First-principles data

Formula  Symmetry  Case  Method  Result  experiment
BaCuTeF  P4/nmm  no spin  HSE06  theoretical direct gap E_g^dir 2.02 eV; crystal density 6.19 g/cc  BaCuTeF (P4/nmm): band gap 2.3 eV (298 K, bulk sample)
LaGeSe₃  P2₁/c, #14  -  HSE06  theoretical direct gap E_g^dir 2.51 eV  -
SnHgAg₂Te₂S₂  C2, #5  -  HSE06  theoretical direct gap E_g^dir 0.83 eV  -
LiSb3O8  P21/c  -  HSE06  theoretical direct gap E_g^dir 3.18 eV; theoretical band gap in the presence of spin-orbit coupling 3.19 eV  -
YKP₄O₁₂  C2/c, #15  -  HSE06  theoretical direct gap E_g^dir 7.62 eV  -
InSe₃  P1, #1  -  r2SCAN  theoretical direct gap E_g^dir 1.05 eV  -
CdBeSi₂Sb₄  I4̄, #82  -  HSE06  theoretical direct gap E_g^dir 1.22 eV  -
Fe₂B₂O₅  P1̄, #2  -  r2SCAN+U  theoretical direct gap E_g^dir 3.00 eV  band gap 3.6 eV (absorption edge from diffuse reflectance)
Te₂SO₇  Pmn2₁, #31  -  HSE06  theoretical direct gap E_g^dir 5.03 eV  -
Zn(C₂H₅N₅)(CO₃)  Pna2₁, #33  -  r2SCAN+rVV10  theoretical direct gap E_g^dir 4.48 eV  -
PbS2  P-3m1  -  HSE06+D3  theoretical direct gap E_g^dir 1.01 eV; crystal density 6.58 g/cc; energy relative to competing phases 392 meV atom⁻¹  -
ZnAgLaAs₂  P3m1, #156  -  HSE06  theoretical direct gap E_g^dir 0.82 eV  -
rutile GeO₂  -  -  HSE06  theoretical direct gap E_g^dir 3.65 eV  band gap 4.68 eV (rutile, 10 K, optical absorption)
RbSH  P2₁/m, #11  -  r2SCAN  theoretical direct gap E_g^dir 3.67 eV  -
CdI2-type VCl₂  -  -  HSE06  theoretical direct gap E_g^dir 4.33 eV  -
AlMg₂CuSe₄  I4̄2m, #121  -  HSE06  theoretical direct gap E_g^dir 2.71 eV; crystal density 3.91 g/cc; energy relative to competing phases 14 meV atom⁻¹  -
CaYO₄  Cm, #8  -  HSE06  theoretical direct gap E_g^dir 2.30 eV; theoretical band gap in the presence of spin-orbit coupling 2.13 eV  -
Mg₄Te₃Se  Pmn2₁, #31  -  HSE06  theoretical direct gap E_g^dir 3.33 eV  -
mullite-type Fe₄Bi₂O₉  -  -  HSE06  theoretical direct gap E_g^dir 3.60 eV; theoretical band gap in the presence of spin-orbit coupling 3.56 eV  band gap 2.1 eV (approximate value); Fe4Bi2O9 (Pbam): smallest direct gap 2.8 eV (film, optical)
PbSe₃  P2₁/m, #11  -  HSE06  theoretical direct gap E_g^dir 0.54 eV  -
Ca2AgO3  C2/m  -  HSE06  theoretical direct gap E_g^dir 1.53 eV  -
defect chalcopyrite CdGa2Te4  I-4  -  r2SCANh  theoretical direct gap E_g^dir 2.11 eV; theoretical band gap in the presence of spin-orbit coupling 1.81 eV; crystal density 5.53 g/cc; energy relative to competing phases -17 meV atom⁻¹  density 5.77 g/cm³ (defect chalcopyrite)
CrSiSe3  R-3  -  HSE06  theoretical direct gap E_g^dir 2.37 eV  -
SnOHCl  C2/m, #12  -  r2SCAN+rVV10  theoretical direct gap E_g^dir 2.77 eV  -